Simulation summary

As measured, ZnCu2GeSe4 (I-42m) has a Debye temperature of 260 K (polycrystal, from elastic constants, from ultrasonic pulse-echo speeds of sound). According to r2SCAN, kesterite ZnCu2GeSe4 has a bulk over shear modulus of 2.21, a longitudinal sound speed of 4.43 km/s, a transverse sound speed of 2.35 km/s, a mean sound speed of 2.63 km/s, a Debye temperature of 280 K and a minimum lattice thermal conductivity of 0.65 W/(m K).